Computed values

MgZn<sub>2</sub> (C2/c) by LDA → near-Fermi-level density of states (DOS, window half-width ≈ 0.2 eV) 0.256 states/eV per atom
Ni<sub>2</sub>PtCuAl<sub>2</sub> (P-4m2), at 5 GPa by LDA → near-Fermi-level density of states (DOS, window half-width ≈ 0.2 eV) 0.590 states/eV per atom
NaAlTe2 (Amm2) by PBE+D3(BJ) → near-Fermi-level density of states (DOS, window half-width ≈ 0.2 eV) 0.400 states/eV per atom, average electron speed at the Fermi level 6.141 10⁵ m/s
AuBi<sub>4</sub> (Ccce), on the lattice of AuSn4 by PBEsol → near-Fermi-level density of states (DOS, window half-width ≈ 0.2 eV) 0.488 states/eV per atom
RuIr<sub>3</sub>Ni<sub>2</sub>Si<sub>3</sub> (P3m1) by rSCAN → near-Fermi-level density of states (DOS, window half-width ≈ 0.2 eV) 0.651 states/eV per atom
CaWO<sub>3</sub> (Pm-3m), at 2 GPa by r2SCAN → near-Fermi-level density of states (DOS, window half-width ≈ 0.2 eV) 0.317 states/eV per atom
Ti<sub>4</sub>TaC<sub>5</sub> (I4/mmm) by PBE → near-Fermi-level density of states (DOS, window half-width ≈ 0.2 eV) 0.215 states/eV per atom
NbW<sub>4</sub> (Fmmm) by PBEsol → near-Fermi-level density of states (DOS, window half-width ≈ 0.2 eV) 0.412 states/eV per atom, unscreened plasma energy averaged over polarisation directions 6.942 eV, orientationally averaged ρλ figure of merit 9.113 10⁻¹⁶ Ω m²
zinc-blende FeO (F-43m) by LDA (remark: not the ground state) → near-Fermi-level density of states (DOS, window half-width ≈ 0.2 eV) 1.122 states/eV per atom, average electron speed at the Fermi level 1.811 10⁵ m/s, DOS spin polarization near E<sub>F</sub> -62.45 %, largest atomic spin magnetic moment 3.092 μB [measured: FeO (Fm-3m): ordered moment 4.03 μB (for Fe, for the composition Fe₀.₉₉O, at 8 K, by neutron diffraction, on a powder)]
rutile RuO<sub>2</sub> by LDA (VWN) → near-Fermi-level density of states (DOS, window half-width ≈ 0.2 eV) 0.567 states/eV per atom
Sn<sub>3</sub>C<sub>2</sub>Ge (I-4m2), -0.75% uniaxial strain along [110] by r2SCAN+D3(BJ) → near-Fermi-level density of states (DOS, window half-width ≈ 0.2 eV) 0.079 states/eV per atom
CoNiAl<sub>2</sub> (Pm), +1.6% biaxial strain in the (001) plane by PBEsol → near-Fermi-level density of states (DOS, window half-width ≈ 0.2 eV) 0.654 states/eV per atom, DOS spin polarization near E<sub>F</sub> -15.00 %, largest atomic spin magnetic moment 0.493 μB, strain energy 5.878 meV/atom, mean in-plane stress (negative in compression) 4.851 GPa
TaSi (P63/mmc), at 1.5 GPa by r2SCAN → near-Fermi-level density of states (DOS, window half-width ≈ 0.2 eV) 0.772 states/eV per atom
Ti<sub>2</sub>WMoSi<sub>4</sub> (Pmm2), +1.5% biaxial strain in the (001) plane by r2SCAN → near-Fermi-level density of states (DOS, window half-width ≈ 0.2 eV) 0.382 states/eV per atom
alpha′-Ag3In (Pm-3m) by r2SCAN → near-Fermi-level density of states (DOS, window half-width ≈ 0.2 eV) 0.286 states/eV per atom, Voigt–Reuss–Hill shear modulus 23.79 GPa, VRH Young's modulus 65.75 GPa, energy relative to the P-6m2 phase -72.77 meV/atom, VRH Poisson's ratio 0.382, longitudinal wave velocity of the polycrystalline aggregate 3.547 km s⁻¹ [measured: Ag3In (alloy, P63/mmc): Young's modulus 82.3 GPa (303 K, nanoindentation)]
YVCoAu (Amm2), at 2.5 GPa by PBEsol → near-Fermi-level density of states (DOS, window half-width ≈ 0.2 eV) 0.695 states/eV per atom, average electron speed at the Fermi level 2.303 10⁵ m/s
AuSn<sub>8</sub>Sb (C222), -2.4% biaxial strain in the (001) plane by PW91 (remark: doubtful: the k-mesh, or the interpolation on it, may be too coarse) → near-Fermi-level density of states (DOS, window half-width ≈ 0.2 eV) 0.490 states/eV per atom
TaNbN<sub>2</sub> (P-6m2), -2% biaxial strain in the (0001) plane by revPBE → near-Fermi-level density of states (DOS, window half-width ≈ 0.2 eV) 0.176 states/eV per atom, average electron speed at the Fermi level 4.048 10⁵ m/s
Pd<sub>5</sub>NiSi<sub>3</sub> (Amm2) by rSCAN → near-Fermi-level density of states (DOS, window half-width ≈ 0.2 eV) 0.211 states/eV per atom
PbSnSe<sub>2</sub>Te (R3m) by rVV10 → near-Fermi-level density of states (DOS, window half-width ≈ 0.2 eV) 0.407 states/eV per atom
hcp Gd by PBEsol (remark: doubtful) → near-Fermi-level density of states (DOS, window half-width ≈ 0.2 eV) 1.754 states/eV per atom, DOS spin polarization near E<sub>F</sub> -30.20 %
γ-MoC (P-6m2), on the lattice of MoN by PBEsol → near-Fermi-level density of states (DOS, window half-width ≈ 0.2 eV) 0.206 states/eV per atom, average electron speed at the Fermi level 5.636 10⁵ m/s
SrPtIn<sub>2</sub> (Cmcm) by LDA (VWN) → near-Fermi-level density of states (DOS, window half-width ≈ 0.2 eV) 0.445 states/eV per atom
face-centered cubic W by r2SCAN → near-Fermi-level density of states (DOS, window half-width ≈ 0.2 eV) 1.219 states/eV per atom, average electron speed at the Fermi level 4.839 10⁵ m/s
WSiO<sub>4</sub> (P4/mmm), at 5 GPa by MS2 → near-Fermi-level density of states (DOS, window half-width ≈ 0.2 eV) 0.516 states/eV per atom
IrPdSi<sub>2</sub> (Pmc2<sub>1</sub>) by LDA → near-Fermi-level density of states (DOS, window half-width ≈ 0.2 eV) 0.220 states/eV per atom
GeCSi<sub>6</sub> (Cm), -1.2% biaxial strain in the (100) plane by r2SCAN → near-Fermi-level density of states (DOS, window half-width ≈ 0.2 eV) 0.077 states/eV per atom, strain energy 3.820 meV/atom, mean in-plane stress (negative in compression) -2.811 GPa
TaW<sub>2</sub>Nb<sub>2</sub> (I4/mmm), on the lattice of TaW2Mo2 by PBE → near-Fermi-level density of states (DOS, window half-width ≈ 0.2 eV) 0.762 states/eV per atom
Ta<sub>2</sub>WMoC<sub>4</sub> (Amm2), +1.5% biaxial strain in the (010) plane by PBE → near-Fermi-level density of states (DOS, window half-width ≈ 0.2 eV) 0.614 states/eV per atom
CoNiSi<sub>4</sub> (P4/mmm), -3.6% biaxial strain in the (001) plane by MS2 → near-Fermi-level density of states (DOS, window half-width ≈ 0.2 eV) 0.164 states/eV per atom
HfSnS<sub>4</sub> (Cmmm), +1% biaxial strain in the (001) plane by LDA (remark: doubtful) → near-Fermi-level density of states (DOS, window half-width ≈ 0.2 eV) 0.109 states/eV per atom
1T-NiTe2 (P-3m1), -3% uniaxial strain along [0001] by PBE → near-Fermi-level density of states (DOS, window half-width ≈ 0.2 eV) 0.511 states/eV per atom, average electron speed at the Fermi level 6.018 10⁵ m/s